Calculated properties

ordered Sn<sub>0.5</sub>Ge<sub>0.5</sub> (space group C2/m), biaxially strained by +4.5% in the (010) plane / PBE / D(E) averaged from about 0.2 eV below to about 0.2 eV above E<sub>F</sub>: 0.483 states/eV per atom / E(ε) − E(0): 16.06 meV atom⁻¹ / avg. in-plane stress (+ = tension): -0.034 GPa
CuTlO<sub>2</sub> (space group P6<sub>3</sub>/mmc) / PBE (remark: doubtful) / D(E) averaged from about 0.2 eV below to about 0.2 eV above E<sub>F</sub>: 0.331 states/eV per atom
silver antimony telluride (AgSbTe<sub>2</sub>) (space group P4/mmm) / PBE (remark: doubtful) / D(E) averaged from about 0.2 eV below to about 0.2 eV above E<sub>F</sub>: 0.423 states/eV per atom / average Fermi velocity: 5.235 10⁵ m/s
AuGaO<sub>2</sub> (space group P6<sub>3</sub>/mmc) / WC (remark: doubtful) / D(E) averaged from about 0.2 eV below to about 0.2 eV above E<sub>F</sub>: 0.061 states/eV per atom
Mo₂ReS₆ (space group Cm), -4.5% biaxial strain in the (001) plane, other dimensions held / PBE / D(E) averaged from about 0.2 eV below to about 0.2 eV above E<sub>F</sub>: 0.299 states/eV per atom
BaCo2CN (space group Fmmm), +3% biaxial strain in the (001) plane, other dimensions held / LDA / D(E) averaged from about 0.2 eV below to about 0.2 eV above E<sub>F</sub>: 0.578 states/eV per atom
NiAs-type PtSb / LAK / D(E) averaged from about 0.2 eV below to about 0.2 eV above E<sub>F</sub>: 0.429 states/eV per atom
rock-salt scandium mononitride, -1.6% uniaxial strain parallel to [110] / WC / D(E) averaged from about 0.2 eV below to about 0.2 eV above E<sub>F</sub>: 0.030 states/eV per atom
Sr<sub>2</sub>FeCoO<sub>6</sub> (space group P4/mmm) / PBE+U / D(E) averaged from about 0.2 eV below to about 0.2 eV above E<sub>F</sub>: 0.413 states/eV per atom / spin polarisation of the electronic states near the Fermi level: -46.19 % / largest local magnetic moment (spin contribution): 3.584 μB
SnSi<sub>3</sub>C (space group C2/m) / r2SCAN (remark: doubtful) / D(E) averaged from about 0.2 eV below to about 0.2 eV above E<sub>F</sub>: 0.298 states/eV per atom
ordered Hf<sub>0.25</sub>Zr<sub>0.75</sub>N (space group R-3m), -2.25% uniaxial strain parallel to [0001] / PBEsol / D(E) averaged from about 0.2 eV below to about 0.2 eV above E<sub>F</sub>: 0.300 states/eV per atom / σ (uniaxial, tension positive): -7.441 GPa
ZrPt3Si3Ge (space group Pm), at 4 GPa / r2SCAN / D(E) averaged from about 0.2 eV below to about 0.2 eV above E<sub>F</sub>: 0.393 states/eV per atom
HfTiIr<sub>2</sub>Si<sub>4</sub> (space group Pm), uniaxial ε_[010] = -3%, ε<sub>⊥</sub> = 0 / r2SCAN / D(E) averaged from about 0.2 eV below to about 0.2 eV above E<sub>F</sub>: 0.496 states/eV per atom / E(ε) − E(0): 10.02 meV atom⁻¹ / σ (uniaxial, tension positive): -7.444 GPa
ordered Ta<sub>0.5</sub>Nb<sub>0.5</sub>O<sub>2</sub> (space group Cmmm), at 20 GPa / r2SCAN / D(E) averaged from about 0.2 eV below to about 0.2 eV above E<sub>F</sub>: 0.408 states/eV per atom
GePbC<sub>2</sub> (space group R3m) / PBE / D(E) averaged from about 0.2 eV below to about 0.2 eV above E<sub>F</sub>: 0.322 states/eV per atom / average Fermi velocity: 6.319 10⁵ m/s
Ru2CoCu (space group Pmmm), +3% biaxial strain in the (001) plane, other dimensions held / PBEsol (remark: doubtful) / D(E) averaged from about 0.2 eV below to about 0.2 eV above E<sub>F</sub>: 1.468 states/eV per atom / average Fermi velocity: 2.797 10⁵ m/s / E(ε) − E(0): 37.33 meV atom⁻¹ / avg. in-plane stress (+ = tension): 15.34 GPa
NbTeF<sub>2</sub> (space group P4/mmm) / PBE / D(E) averaged from about 0.2 eV below to about 0.2 eV above E<sub>F</sub>: 0.568 states/eV per atom / average Fermi velocity: 4.590 10⁵ m/s / VRH shear modulus G: 34.32 GPa / Young's modulus (Voigt–Reuss–Hill average): 90.34 GPa / elastic tensor component C<sub>11</sub>: 195.9 GPa / elastic tensor component C<sub>12</sub>: 18.70 GPa
orthorhombic nickel germanide (space group Pnma), biaxially strained by -1% in the (010) plane / LDA / D(E) averaged from about 0.2 eV below to about 0.2 eV above E<sub>F</sub>: 0.315 states/eV per atom
potassium metal (K) (space group Im-3m) / PBEsol / D(E) averaged from about 0.2 eV below to about 0.2 eV above E<sub>F</sub>: 0.739 states/eV per atom / average Fermi velocity: 8.279 10⁵ m/s / VRH shear modulus G: 1.31 GPa / Young's modulus (Voigt–Reuss–Hill average): 3.53 GPa / elastic tensor component C<sub>11</sub>: 4.23 GPa / elastic tensor component C<sub>12</sub>: 3.53 GPa; vs expt.: shear modulus 1.3 GPa (bcc), Young's modulus 3.4 GPa, C11 3.7 GPa (300 K), C12 3.2 GPa
Mn<sub>3</sub>IrN (space group Pm-3m) / PBE (remark: doubtful) / D(E) averaged from about 0.2 eV below to about 0.2 eV above E<sub>F</sub>: 1.283 states/eV per atom
ordered Hf<sub>0.5</sub>Zr<sub>0.5</sub>C (space group R-3m), biaxially strained by +2% in the (0001) plane / PBEsol / D(E) averaged from about 0.2 eV below to about 0.2 eV above E<sub>F</sub>: 0.149 states/eV per atom / E(ε) − E(0): 15.49 meV atom⁻¹ / avg. in-plane stress (+ = tension): 9.603 GPa
calcite-type vanadium borate / PBEsol / D(E) averaged from about 0.2 eV below to about 0.2 eV above E<sub>F</sub>: 0.409 states/eV per atom / spin polarisation of the electronic states near the Fermi level: 100 % / largest local magnetic moment (spin contribution): 1.552 μB
TaSi<sub>4</sub>C<sub>5</sub> (space group P3m1), biaxially strained by +1.5% in the (0001) plane / LDA / D(E) averaged from about 0.2 eV below to about 0.2 eV above E<sub>F</sub>: 0.268 states/eV per atom
TiMoN (space group I-4m2), +2% uniaxial strain parallel to [001] / RPBE / D(E) averaged from about 0.2 eV below to about 0.2 eV above E<sub>F</sub>: 0.611 states/eV per atom